With r2SCAN, we obtain for Al2CuNi (space group Imm2) a volume of 13 Å³/atom.

Calculations on Sb4Te3 (space group R-3m) (+1.2% uniaxial deformation along [0001]) with SCAN+rVV10 yield a volume of 31 Å³/atom. Measurements on unstrained Sb4Te3 (R-3m) find a volume of 31.50 Å³/atom (293 K, diffraction).